r²SCAN+rVV10 run on Sr4SbNTe (Cmcm) (remark: without LO-TO splitting) finished: highest optical phonon frequency at Γ = 438 cm^-1
r²SCAN+U run on MoLa3O7 (Cmcm) (remark: has imaginary modes; without LO-TO splitting) finished: highest optical phonon frequency at Γ = 731 cm^-1
r²SCAN run on Mo5Ge3 (I4/mcm) (remark: without LO-TO splitting) finished: highest optical phonon frequency at Γ = 326 cm^-1
r²SCAN+rVV10 run on UO2(OH)2 (Cmce) (remark: without LO-TO splitting) finished: highest optical phonon frequency at Γ = 3460 cm^-1
r²SCAN run on Sn2Co (I4/mcm) (remark: without LO-TO splitting) finished: highest optical phonon frequency at Γ = 225 cm^-1
r²SCAN+U run on MgMnF4 (P21/c) (remark: without LO-TO splitting) finished: highest optical phonon frequency at Γ = 496 cm^-1
r²SCAN+U run on Ni2CrTi3P6O24 (R3) (remark: without LO-TO splitting) finished: highest optical phonon frequency at Γ = 1225 cm^-1
r²SCAN+rVV10 run on Sn3As4 (P-43m) (remark: without LO-TO splitting) finished: highest optical phonon frequency at Γ = 227 cm^-1
r²SCAN run on γ-Zn3P2O8 (P2_1/c) (remark: without LO-TO splitting) finished: highest optical phonon frequency at Γ = 1120 cm^-1
r²SCAN run on K2CeP2O8 (I4_1/amd) (remark: has imaginary modes; without LO-TO splitting) finished: highest optical phonon frequency at Γ = 1142 cm^-1
r²SCAN run on MgY2BaO5 (Immm) (remark: without LO-TO splitting) finished: highest optical phonon frequency at Γ = 827 cm^-1
r²SCAN run on TiAg2CaS4 (I-42m) (remark: without LO-TO splitting) finished: highest optical phonon frequency at Γ = 411 cm^-1
r²SCAN run on PtK2H4 (P4_2/mnm) (remark: without LO-TO splitting) finished: highest optical phonon frequency at Γ = 2082 cm^-1
r²SCAN+rVV10 run on CsEr6CI12 (R-3) (remark: without LO-TO splitting) finished: highest optical phonon frequency at Γ = 292 cm^-1
r²SCAN+U run on CuMnP2O8 (P2_1/m) (remark: without LO-TO splitting) finished: highest optical phonon frequency at Γ = 1092 cm^-1
r²SCAN run on Al2Au2Sr (P4/nmm) (remark: without LO-TO splitting) finished: highest optical phonon frequency at Γ = 281 cm^-1
r²SCAN run on Ag3AsSe3 (R3c) (remark: has imaginary modes; without LO-TO splitting) finished: highest optical phonon frequency at Γ = 248 cm^-1
r²SCAN run on Ru2GdB2 (Fddd) (remark: without LO-TO splitting) finished: highest optical phonon frequency at Γ = 780 cm^-1
r²SCAN+U run on FeO (C2/c) (remark: without LO-TO splitting) finished: highest optical phonon frequency at Γ = 522 cm^-1 [measured: FeO (rock salt, Fm-3m): highest zone-centre phonon 320 cm⁻¹ (inelastic neutron scattering)]
r²SCAN run on Ta5B6 (Cmmm) (remark: without LO-TO splitting) finished: highest optical phonon frequency at Γ = 780 cm^-1
r²SCAN+U run on FeCoCaF6 (P4_2nm) (remark: without LO-TO splitting) finished: highest optical phonon frequency at Γ = 494 cm^-1
r²SCAN+U run on CsVHP3O10 (C2/c) (remark: has imaginary modes; without LO-TO splitting) finished: highest optical phonon frequency at Γ = 1415 cm^-1
r²SCAN+rVV10 run on Ag2CdGeTe3Se (Cm) (remark: without LO-TO splitting) finished: highest optical phonon frequency at Γ = 245 cm^-1
r²SCAN run on V2Tl4O7 (P-3m1) (remark: without LO-TO splitting) finished: highest optical phonon frequency at Γ = 896 cm^-1
r²SCAN run on Ta2O5 (Pmmn) (remark: without LO-TO splitting) finished: highest optical phonon frequency at Γ = 1005 cm^-1
r²SCAN+U run on Ni2O(BO3) (Pnma) (remark: without LO-TO splitting) finished: highest optical phonon frequency at Γ = 1345 cm^-1
r²SCAN run on enargite Cu3AsS4 (remark: without LO-TO splitting) finished: highest optical phonon frequency at Γ = 348 cm^-1
r²SCAN+rVV10 run on VAg3Se3S (R3m) (remark: without LO-TO splitting) finished: highest optical phonon frequency at Γ = 396 cm^-1
r²SCAN+U run on MoVGa2O6 (C2/c) (remark: without LO-TO splitting) finished: highest optical phonon frequency at Γ = 803 cm^-1
r²SCAN run on LaInO3 (P21/m) (remark: without LO-TO splitting) finished: highest optical phonon frequency at Γ = 618 cm^-1
r²SCAN+rVV10 run on FeCoS2 (Aem2) (remark: without LO-TO splitting) finished: highest optical phonon frequency at Γ = 360 cm^-1
r²SCAN run on β-AgLi (Pm-3m) (remark: without LO-TO splitting) finished: highest optical phonon frequency at Γ = 323 cm^-1